DFT results

Ti3CN2 (P-3m1), neutral missing carbon atom (v_C), 24 atoms per supercell, pure elements as reference / DFT (PBE) / formation energy 1.04 eV
W4Mo (C2/m), (110) surface, 8.5 Å film / DFT (PBE) / E_vac − EF 4.40 eV
bcc vanadium / DFT (PBEsol) / N(E) within ~0.2 eV of EF 1.788 states/eV per atom / average Fermi velocity 3.923 10⁵ m/s
Al3GaN4 (Pm) / DFT (PBEsol) / volume per atom 10.7 A^3/atom
ZrTi2N3 (C2/m), molybdenum dopant on a zirconium site (Mo_Zr), 1-in-5 replacement / DFT (PBE) / lattice parameter a 5.346 Å / b 9.253 Å / c-axis length 3.081 Å / mean dopant–neighbour distance over the 6 closest atoms 2.214 Å / relative change in volume per atom -1.417 %
PtPdSi2 (P4mm), germanium dopant on a silicon site (Ge_Si) (next to 4 Pd and 2 Pt), 1-in-16 replacement / DFT (r2SCAN) / N(E) within ~0.4 eV of EF 0.210 states/eV per atom
BeNi3Al2 (Cmmm) / MACE-MPA-0 (machine-learned potential) / compression modulus 173 GPa
ScGa3O6 (R3) / WC / effective mass of electrons 0.31 m₀
Ni2GeSi (P21/m) / PET-OMat-S (machine-learned potential) / frequency of the lowest Γ-point optical mode (negative values denote imaginary frequencies) 120.5 1/cm
monoclinic InGaO3 (C2/m), (100) surface, 12.9 Å film / HSE06@PBE / electron affinity χ 4.83 eV
Pt3S2Se4 (P-3m1), indium dopant on a platinum site (In_Pt) (next to 6 Se), 1-in-12 replacement / PET-MAD-S 1.6 (machine-learned potential) (remark: doubtful: it includes the strain energy of another functional's geometry) / ΔE_sub 0.03 eV
BaMn2P2 (I4/mmm) / DFT (LDA) / N(E) within ~0.4 eV of EF 0.833 states/eV per atom / electron spin polarization in an energy window around EF -31.95 % / largest atomic spin magnetic moment 1.253 μ_B [observed: BaMn2P2 (ThCr2Si2-type tetragonal, I4/mmm): ordered moment = 4.2 μB (powder, for Mn, neutron diffraction)]
1T-SnSe2 (P-3m1), sheet, 1 layer / DFT (LDA) / hole effective mass (harmonic mean over directions) 0.327 m₀
c-boron phosphide (110), t_film = 12.8 Å / DFT (LDA) / electron affinity χ 5.34 eV
ferroelectric LiTaO3 (R3c), Hg substituting for Li, 1 in 14 / DFT (r2SCAN) (remark: doubtful) / largest atomic spin magnetic moment 0.193 μ_B
Ti8C5 (R-3m) / revTPSS / N(E) within ~0.4 eV of EF 0.497 states/eV per atom
2H-gallium antimonide (10-10), t_film = 3.8 Å / revPBE (remark: doubtful: it includes the strain energy of another functional's geometry) / surface energy σ 0.28 J/m²
Sb2SeTe2 (R3m), freestanding sheet, 3 monolayers / r²SCAN+rVV10 / computed band gap Eg 0.18 eV [observed: bulk Sb2SeTe2 (R-3m): band gap = 0.34 eV (296 K, optical transmission)]
Al2FeCo3 (P-3m1) / MACE-MPA-0 (machine-learned potential) / formation energy from the elements -0.40 eV atom⁻¹
MgZnSe2 (11-20) (R3m), t_film = 6.2 Å / PBE+D3 / electron affinity χ 3.25 eV
GeSi14C (P3m1) / DFT (PBEsol) / lattice parameter a 3.750 Å / c-axis length 24.90 Å
Pb2Sn4Se3Te3 (P2/m), gold dopant on a tin site (Au_Sn) (site 2 of 2), 1-in-8 replacement / DFT (PBE) (remark: doubtful: the cells may differ in a second way, such as a distortion that only some of them made, so their differences needn't come from the stated change) / ΔE_sub 1.16 eV
CdHgTe2 (P3m1), (11-20) surface, 4.6 Å film / DFT (PBEsol) / ionization potential 5.36 eV
Al2PAs (11-20) (R3m), t_film = 7.9 Å / MACE-MPA-0 (machine-learned potential) / surface energy σ 0.70 J/m²
Mg3ZnS4 (110) (P4/mmm), t_film = 10.2 Å / RPBE / ionization potential 5.05 eV
WMoSTe3 (P3m1), neutral missing tellurium atom (v_Te) (site 1 of 3), 24 atoms per supercell, pure elements as reference / rev-vdW-DF2 / formation energy 2.38 eV
Sr (Fm-3m), La substituting for Sr, 12.5% La / DFT (PBE) / lattice parameter a 5.930 Å / mean dopant–neighbour distance over the 12 closest atoms 4.193 Å / relative change in volume per atom -4.193 %
Zn5SeTe4 (Imm2) / DFT (PBEsol) / formation energy from the elements -0.45 eV atom⁻¹
ZrSn3Se8 (P-3m1), iodine dopant on a selenium site (I_Se) (next to 3 Sn), with 6.25% iodine / r²SCAN+D3(BJ) (remark: doubtful) / total spin moment ms of the cell 0.352 μ_B / largest atomic spin magnetic moment 0.077 μ_B
In2PAs (P-4m2), neutral missing phosphorus atom (v_P), 32 atoms per supercell, pure elements as reference / revPBE+D3(BJ) (remark: doubtful: it includes the strain energy of another functional's geometry) / formation energy 2.60 eV
In2Al2As2SbP (Pm) / DFT (LDA) / effective mass of electrons 0.07 m₀
Sc3In2N5 (C2/m), Zn substituting for In, 1 in 6 / DFT (PBEsol) / computed largest spacing between adjacent energy levels near the Fermi level 1.206 eV / computed HOMO-LUMO gap 0.000 eV